First-principles data

| Formula | Symmetry | System | Functional | Computed E_g (direct) [eV] | experiment |
|---|---|---|---|---|---|
| wurtzite InAs (101̄0) surface | P6₃mc, #186 | 7.5 Å slab | PBE | 0.783 | InAs (wurtzite, P63mc): band gap 0.48 eV (nanostructure, 10 K, polarized photocurrent spectroscopy) |
| SiO₂ | - | (001)-oriented slab, approximately 7 Å thick | HSE06@PBE | 5.469 | - |